Computed values

We ran rev-vdW-DF2 on WSTe in Pm (+2% biaxial strain in the (001) plane) and found that its volume is 22.6 Å³/atom.
We ran r2SCAN+rVV10 on orthorhombic HfTi₂VO₈ in Imm2 and found that its net magnetic moment is 0.08 μB/atom.
When TaVN2 in P3m1 (-3% uniaxial strain along [0001], other dimensions held) is calculated with DFT (PBEsol) (remark: doubtful), the energy relative to the unstrained cell is 23.27 meV/atom.
We ran MACE-MPA-0 (machine-learned potential) on half-Heusler IrMnSb ((111)-plane biaxial strain: +1.5%) and found that its energy relative to the unstrained cell is 5.588 meV/atom and its mean in-plane stress, positive in tension is 3.091 GPa.
When tetragonal MgPb₄SSe₄ in I4mm (+2.4% biaxial strain parallel to (110), zero out-of-plane strain) is calculated with DFT (PBE), the hole mass (harmonic mean over directions) is 0.242 m_e, the energy relative to the unstrained cell is 9.559 meV/atom and the mean in-plane stress, positive in tension is 2.052 GPa.
When PbSi2CGe2 in P3m1 is calculated with PET-OMAD-S (machine-learned potential), the lowest optical phonon at the zone centre (negative if imaginary) is 22.65 cm⁻¹.
We ran MACE-MPA-0 (machine-learned potential) on cubic ordered Mg₀.₇₅Zn₀.₂₅O in Pm-3m and found that its shear modulus (Hill average) is 99.90 GPa, its Young's modulus (Hill average) is 247.1 GPa, its elastic constant C11 is 257.6 GPa, its elastic constant C12 is 106.0 GPa, its elastic constant C44 is 120.1 GPa and its Poisson's ratio (Hill average) is 0.237.
When tetragonal CdMgZn₂Se₄ in P-42m (+2.4% biaxial strain parallel to (110), zero out-of-plane strain) is calculated with SCAN, the mean electron effective mass is 0.13 m_e.
Experiment gives NbC (Fm-3m) a shear modulus of 188 GPa (B1, 300 K), a Young's modulus of 488 GPa (room-temperature experiment of Brown et al. 1966), a C11 of 620 GPa (rock salt, single crystal), a C12 of 200 GPa (rock salt, single crystal) and a C44 of 150 GPa (rock salt, single crystal). When rock-salt NbC in Fm-3m is calculated with DFT (PBEsol), the density of states within about 0.2 eV of the Fermi level is 0.361 states/eV per atom, the shear modulus (Hill average) is 213.7 GPa, the Young's modulus (Hill average) is 524.9 GPa, the elastic constant C11 is 718.8 GPa, the elastic constant C12 is 123.3 GPa and the elastic constant C44 is 170.7 GPa.
When Ba2ZrPbO6 in I4/m (+0.8% biaxial strain in the (001) plane) is calculated with r2SCAN meta-GGA, the calculated smallest direct gap is 2.422 eV.
We ran rSCAN on Al2InGaO6 in R3 and found that its calculated smallest direct gap is 4.079 eV.
We ran DFT (PBEsol) on cubic Be₂C (beryllium carbide) in Fm-3m and found that its bulk modulus is 206 GPa.